Calculated properties

When HfSeTe (P3m1) (+1.2% uniaxial strain along [11-20]) is calculated with optB88-vdW, the average DOS within approximately ±0.2 eV of the Fermi level is 0.192 states/eV per atom.

When MgVCl6 (R-3) is calculated with PBEsol, the average DOS within approximately ±0.2 eV of the Fermi level is 0.660 states/eV per atom, the electron spin polarization in an energy window around E_F is 100 %, the polycrystalline shear modulus in the Voigt-Reuss-Hill approximation is 21.41 GPa, the Young's modulus E in the Hill approximation is 51.71 GPa, the elastic stiffness c11 is 51.89 GPa and the elastic stiffness c12 is 9.47 GPa.

We ran rVV10 on ZrMoSe3Te (P3m1) and found that its average DOS within approximately ±0.2 eV of the Fermi level is 0.450 states/eV per atom.

We ran r²SCAN+SOC on Zr2Mo3Ir (R-3m) (+1.5% shear strain between [11-20] and [1-100]) and found that its average DOS within approximately ±0.2 eV of the Fermi level is 0.705 states/eV per atom.

When BaAgGa3 (I4mm) ((001) in-plane biaxial strain of +1.6%) is calculated with r2SCAN, the average DOS within approximately ±0.2 eV of the Fermi level is 0.412 states/eV per atom and the mean in-plane normal stress in the tension-positive convention is 1.220 GPa.

We ran HSE06 on Ti4PtAg (P4/mmm) and found that its average DOS within approximately ±0.2 eV of the Fermi level is 0.427 states/eV per atom.

We ran v2-sregTM on L12-ordered CrPt3 ((110) in-plane biaxial strain of +2.25%) and found that its average DOS within approximately ±0.2 eV of the Fermi level is 1.240 states/eV per atom, its avg. Fermi velocity v_F is 2.812 10⁵ m/s, its electron spin polarization in an energy window around E_F is 51.44 % and its maximum site-projected spin moment is 2.906 Bohr magnetons. In the lab, unstrained CrPt3 (Pm-3m) shows an ordered moment of 2.88 μB (for Cr, polarized neutron diffraction).

When ordered BaMg0.5Cd1.5Ge2 (C222) is calculated with WC (remark: doubtful), the average DOS within approximately ±0.2 eV of the Fermi level is 0.356 states/eV per atom.